## Ba2Nb2O5 [Cmcm]
r2SCAN meta-GGA results
net magnetization: 0.00 μ_B/atom

## Li$_{2}$MoTe$_{3}$ [Pc]
r2SCAN meta-GGA results
net magnetization: 0.00 μ_B/atom

## Lu$_{2}$RuO$_{5}$ [C2/c]
r2SCAN meta-GGA results
net magnetization: 0.00 μ_B/atom

## MnCo$_{3}$ [Pm-3m]
DFT (PBEsol) results
net magnetization: 0.36 μ_B/atom
observed: Co0.75Mn0.25 (alloy, Fm-3m): saturation moment per atom = 0.5 μB (magnetisation)

## Fe2SeS2 [Cc]
r²SCAN+rVV10 results
net magnetization: 0.00 μ_B/atom

## Pd$_{3}$InSi$_{4}$ [P6/mmm]
r2SCAN meta-GGA results
net magnetization: 0.00 μ_B/atom

## Co$_{2}$IrSn [P-3]
r2SCAN meta-GGA results
remark: the magnetic order is undecided
net magnetization: 0.99 μ_B/atom

## LiMg$_{6}$GaO$_{8}$ [P4/mmm]
r2SCAN meta-GGA results
net magnetization: 0.00 μ_B/atom

## KNaMn$_{4}$As$_{2}$Te$_{2}$ [Amm2]
r²SCAN+rVV10 results
net magnetization: 0.00 μ_B/atom

## SrRu$_{4}$O$_{12}$ [Im-3]
r2SCAN meta-GGA results
remark: the magnetic order is undecided
net magnetization: 0.24 μ_B/atom

## Y$_{2}$Ni$_{2}$S$_{5}$ [Cmcm]
r²SCAN+rVV10 results
net magnetization: 0.00 μ_B/atom

## Na$_{5}$RuO$_{4}$ [C2/m]
r2SCAN meta-GGA results
net magnetization: 0.00 μ_B/atom

## ZnScO [P21/c]
r2SCAN meta-GGA results
net magnetization: 0.00 μ_B/atom

## HfMnAl [Imma]
r2SCAN meta-GGA results
net magnetization: 0.00 μ_B/atom

## Mg$_{5}$Ni$_{2}$O$_{8}$ [Immm]
r²SCAN+U results
net magnetization: 0.00 μ_B/atom

## AgBS$_{2}$ [I-42d]
r2SCAN meta-GGA results
net magnetization: 0.00 μ_B/atom

## Ag2MnCl5 [P1]
HSE06 hybrid DFT results
remark: the magnetic order is undecided
net magnetization: 0.00 μ_B/atom

## MgIr$_{2}$Zn$_{5}$ [I4mm]
r2SCAN meta-GGA results
net magnetization: 0.00 μ_B/atom

## La$_{2}$PdSiO$_{6}$ [I4mm]
r2SCAN meta-GGA results
net magnetization: 0.00 μ_B/atom

## Ti$_{3}$BeO [Cmcm]
r2SCAN meta-GGA results
net magnetization: 0.00 μ_B/atom

## GdV [P4/nmm]
r2SCAN meta-GGA results
net magnetization: 0.00 μ_B/atom

## CsSr$_{4}$YAs$_{4}$ [Cc]
r2SCAN meta-GGA results
net magnetization: 0.00 μ_B/atom

## Ca2Pd5Au2Bi [P4/mbm]
r2SCAN meta-GGA results
net magnetization: 0.00 μ_B/atom

## B$_{3}$C$_{3}$N$_{2}$ [P-4m2]
r2SCAN meta-GGA results
net magnetization: 0.00 μ_B/atom